Calculated properties

Experimentally, Mo5Si3 (I4/mcm) has a volume of 14.17 Å³/atom (diffraction). According to r2SCAN meta-GGA, tetragonal Mo5Si3 in I4/mcm has a volume per atom of 14.2 Å³/atom.
At the r²SCAN+U+rVV10 level, MnSnVO6 in P2/c shows an E_f of -2.10 eV/atom.
According to r²SCAN+rVV10, Ag2CuSbO4 in P4122 has a ρ_calc of 7.35 g/cm³, a ΔE vs. competing phases of 125 meV per atom, a cohesive energy (E_coh) of 3.90 eV/atom and an electronic DOS g(E_F) of 0.08 per eV per atom.
At the r2SCAN meta-GGA level, orthorhombic FeGa in Pnma (remark: the magnetic order is undecided) shows a largest atom-resolved magnetic moment of 2.64 Bohr magnetons, a volume magnetization μ_0M of 1.10 T, a Fermi-level spin polarization magnitude of 47 % and an energy by which FM order is favored over the best competing order of 1 meV per magnetic atom.
According to HSEsol, monoclinic Cu2ZnMn(AsO4)2 in C2/m has a computed smallest direct gap of 1.83 eV, a ρ_calc of 5.62 g/cm³ and a ΔE vs. competing phases of 55 meV per atom.
According to r2SCAN meta-GGA, trigonal Ge2TaO6 in P-31m has a volume per atom of 10.1 Å³/atom.
At the PBEsol+DMFT at 600 K with a fixed double counting, paramagnetic level, monoclinic Nb2VS9 in P21/m (double counting: fixed, bands: pbesol, kelvin: 600) shows a DMFT gap in the paramagnetic phase of 0.0 eV, a DMFT mass renormalization of 1.45, a DMFT-calculated electronic heat capacity coefficient per f.u. of 7.5 mJ/(mol K²), a largest long-time local moment (z component, paramagnetic DMFT) of 0.53 Bohr magnetons and a maximum instantaneous local moment along a single axis (DMFT) of 1.83 Bohr magnetons.
According to r²SCAN+rVV10, tetragonal Fe2PdS4 in P4122 has a ρ_calc of 4.76 g/cm³, a ΔE vs. competing phases of 62 meV per atom, a cohesive energy (E_coh) of 4.27 eV/atom and an electronic DOS g(E_F) of 0.65 per eV per atom.
According to r2SCAN meta-GGA, weberite-type Ca2Sb2O7 has a ρ_calc of 5.17 g/cm³, a ΔE vs. competing phases of -81 meV per atom and a cohesive energy (E_coh) of 5.01 eV/atom.
According to r²SCAN+DMFT at 600 K with a fixed double counting, orthorhombic TaMnB2 in Pnma (double counting: fixed, bands: r2scan, kelvin: 600) has a proportion of states on the magnetic ions at the poorer edge of the DMFT band gap, defined as 0 if the gap is absent or set by a broad band of 0.00 %.
At the r2SCAN meta-GGA level, trigonal NiAlGe2 in P3m1 shows a volume per atom of 17.4 Å³/atom.
Measurements on MgSe (phase not stated) find a density of 4.21 g/cm³ and a cohesive energy of 3.43 eV per atom (heats of formation). According to r²SCAN+rVV10, wurtzite MgSe in P63mc (ISPIN = 1) has a ρ_calc of 3.29 g/cm³ and a cohesive energy (E_coh) of 3.71 eV/atom.